## Sc₂MnTeO₈ [Cmmm], spins ferromagnetic
r²SCAN results
lattice constant a: 6.504 angstrom
lattice parameter b: 6.802 angstrom
lattice constant c: 6.112 angstrom
ρ_calc: 4.918 g/cm^3
mean NN distance: 1.926 angstrom

## Ru5Ni2Ge4 [P3m1]
r²SCAN results
lattice constant a: 4.096 angstrom
lattice constant c: 10.51 angstrom
ρ_calc: 9.925 g/cm^3
mean NN distance: 2.478 angstrom

## PbIn2SnO6 [R-3], at 1.5 GPa
HSE results
lattice constant a: 5.534 angstrom
lattice constant c: 17.59 angstrom
ρ_calc: 6.955 g/cm^3
mean NN distance: 2.140 angstrom
shortest Pb nearest-neighbour distance: 2.565 angstrom
longest Pb bond length in the first coordination shell: 2.565 angstrom

## silver chloride [R3m]
GGA-PBEsol results
lattice constant a: 4.177 angstrom
lattice constant c: 40.42 angstrom
ρ_calc: 4.676 g/cm^3
mean NN distance: 2.544 angstrom
experiment: AgCl (Fm-3m): density 5.56 g/cm³ (single crystal, 293 K)

## tungsten digermanide [I4/mmm], +3.6% biaxial strain in the (001) plane
r²SCAN results
lattice constant a: 3.443 angstrom
lattice constant c: 8.068 angstrom
ρ_calc: 11.43 g/cm^3
mean NN distance: 2.654 angstrom
shortest Ge nearest-neighbour distance: 2.618 angstrom
longest Ge bond length in the first coordination shell: 2.816 angstrom
experiment: WGe2 (MoSi2 type, I4/mmm): a = 3.337, c = 8.276 Å (W-rich limit of homogeneity range, quenched from 77 kbar synthesis, X-ray powder diffraction); unstrained WGe2 (MoSi2 type, I4/mmm): density 12.1 g/cm³ (X-ray density, Ge-rich limit of homogeneity range, X-ray powder diffraction)

## V₃Te₂Se₂ [C2/m], no spin
GGA-PBEsol results
lattice constant a: 13.71 angstrom
lattice parameter b: 3.408 angstrom
lattice constant c: 6.307 angstrom
ρ_calc: 7.141 g/cm^3
mean NN distance: 2.489 angstrom

## La₂Y₂In₂O [I4/mmm]
r²SCAN results
lattice constant a: 4.740 angstrom
lattice constant c: 17.13 angstrom
ρ_calc: 6.052 g/cm^3
mean NN distance: 2.775 angstrom

## dichromium carbide [Pnnm]
r²SCAN results
lattice constant a: 4.275 angstrom
lattice parameter b: 4.812 angstrom
lattice constant c: 2.821 angstrom
ρ_calc: 6.639 g/cm^3
mean NN distance: 1.942 angstrom

## ZrS₂O₆ [P3̄m1]
r2SCAN+D3(BJ) results
lattice constant a: 5.332 angstrom
ρ_calc: 3.187 g/cm^3
mean NN distance: 1.584 angstrom

## Zr₅NiZn₄ [P4/mmm], -0.8% biaxial strain in the (001) plane
r²SCAN results
lattice constant a: 3.268 angstrom
lattice constant c: 16.71 angstrom
ρ_calc: 7.224 g/cm^3
mean NN distance: 2.842 angstrom
shortest Ni nearest-neighbour distance: 2.785 angstrom
longest Ni bond length in the first coordination shell: 2.785 angstrom

## Bi₂OS₂ [P4/nmm], at 4 GPa
HSE06+D3 results
lattice constant a: 3.888 angstrom
lattice constant c: 13.51 angstrom
ρ_calc: 8.096 g/cm^3
mean NN distance: 2.463 angstrom
shortest S nearest-neighbour distance: 2.466 angstrom
longest S bond length in the first coordination shell: 2.765 angstrom
experiment: Bi2OS2 (P4/nmm) at ambient pressure: a = 3.961, c = 13.808 Å (powder XRD)

## MgScTi₄Ni₆ [I4/mmm], -2.4% uniaxial strain along [110]
r²SCAN results
lattice constant a: 4.253 angstrom
lattice constant c: 18.48 angstrom
ρ_calc: 6.095 g/cm^3
mean NN distance: 2.545 angstrom
shortest Ni nearest-neighbour distance: 2.459 angstrom
longest Ni bond length in the first coordination shell: 3.064 angstrom

## C₅N₄ [R3c], at 1 GPa
HSE06+D3 results
lattice constant a: 8.681 angstrom
lattice constant c: 11.32 angstrom
ρ_calc: 1.566 g/cm^3
mean NN distance: 1.184 angstrom
shortest N nearest-neighbour distance: 1.146 angstrom
longest N bond length in the first coordination shell: 1.147 angstrom
experiment: C5N4 (R3c) at ambient pressure: a = 9.062, c = 11.625 Å

## C₆H₈O₅ [P2/c]
HSE06+D3 results
lattice constant a: 13.27 angstrom
lattice parameter b: 3.643 angstrom
lattice constant c: 16.57 angstrom
ρ_calc: 1.696 g/cm^3
mean NN distance: 1.086 angstrom
β (conventional cell): 128.5 °
experiment: a = 13.487 Å (single crystal, 203 K, single-crystal X-ray diffraction, on the paper's own axes)

## Hf₄BC₃ [Pm3̄m], +0.8% uniaxial strain along [111]
r²SCAN results
lattice constant a: 4.683 angstrom
ρ_calc: 12.30 g/cm^3
mean NN distance: 2.341 angstrom
shortest Hf nearest-neighbour distance: 2.341 angstrom
longest Hf bond length in the first coordination shell: 2.341 angstrom
mean ε_trans: -0.176 %

## InGa₆As₆Sb [R3m], at 4 GPa
r²SCAN results
lattice constant a: 4.025 angstrom
lattice constant c: 69.25 angstrom
ρ_calc: 5.663 g/cm^3
mean NN distance: 2.434 angstrom
shortest As nearest-neighbour distance: 2.402 angstrom
longest As bond length in the first coordination shell: 2.592 angstrom